Computed values

Cu2MgSiS4 (I-42m) by SCAN => calculated minimum direct band gap 2.094 eV [measured: Cu2MgSiS4 (orthorhombic, Pmn21): band gap = 3.2 eV]
barium selenide (R3m, no. 160) by GW (G0W0 from HSE06) => calculated minimum direct band gap 3.922 eV [measured: BaSe (NaCl structure, Fm-3m): smallest direct gap = 3.66 eV (2 K, at X)]
Ga₄AsPSb₂ (I4̄, no. 82) by HSE06 => calculated minimum direct band gap 1.242 eV
GaRbSbH (P3m1, no. 156) by HSE06 => calculated minimum direct band gap 1.366 eV
InSrP (P3m1, no. 156), on the lattice of SrInAs by rev-vdW-DF2 => calculated minimum direct band gap 0.811 eV
Zn₂MgO₃ (P3m1, no. 156) by HSE06 => calculated minimum direct band gap 2.837 eV [measured: Zn2MgO3 (alloy, P63mc): band gap = 3.99 eV (film, optical transmission)]
Ba4Se3Te (I4/mmm) by LDA => calculated minimum direct band gap 1.733 eV
CS2 (R-3c) by r2SCAN+rVV10 => calculated minimum direct band gap 3.237 eV
CuPt-ordered AlInP₂, -1% uniaxial strain along [0001] by PBEsol => calculated minimum direct band gap 1.595 eV [measured: Al0.5In0.5P (alloy, F-43m): smallest direct gap = 2.69 eV (film, 5 K)]
Zn₂Hg₃S₅ (Imm2, no. 44) by PBEsol => calculated minimum direct band gap 0.228 eV
K₃HCl₂ (P3̄m1, no. 164) by HSE06 => calculated minimum direct band gap 5.296 eV
SrGaAs (P3m1) by HSE06 => calculated minimum direct band gap 0.913 eV
Cu4SnAs10 (R3m) by HSE06 => calculated minimum direct band gap 0.935 eV
gallium nitride (R3m, no. 160) by HSE06 => calculated minimum direct band gap 3.081 eV [measured: GaN (P63mc): band gap = 3.4 eV (bulk)]
Sn₂Pb₃MgS₆ (C2/m, no. 12), at 4 GPa by HSE06 => calculated minimum direct band gap 0.262 eV
calcium nitride fluoride (R3̄m, no. 166) by rev-vdW-DF2 => calculated minimum direct band gap 1.953 eV
rutile hafnium oxide by HSEsol => calculated minimum direct band gap 5.479 eV [measured: HfO2 (phase not stated): smallest direct gap = 5.9 eV]
Cu₂SiSe₃ (Imm2, no. 44), on the lattice of Cu2SiS3 by HSE06 => calculated minimum direct band gap 0.821 eV
AuCs₂Cl (Cmcm, no. 63) by BEEF-vdW (remark: doubtful: it relaxed to a cell whose proportions differ from the given one's by over 8%) => calculated minimum direct band gap 1.907 eV
InScS₃ (R3c, no. 161), on the lattice of ScBiS3 by revPBE0 => calculated minimum direct band gap 2.933 eV
GaInS₂Se (Cm, no. 8), +2.25% biaxial strain in the (001) plane, other dimensions held by LDA => calculated minimum direct band gap 0.329 eV
Cs2K3NaH4F2 (C2), +1% biaxial strain in the (001) plane by HSE06 => calculated minimum direct band gap 4.293 eV
ZrSi₂C₃ (Imm2, no. 44), -2.4% biaxial strain in the (100) plane by B3LYP => calculated minimum direct band gap 1.539 eV
BaCaPBr (R3m) by WC => calculated minimum direct band gap 1.467 eV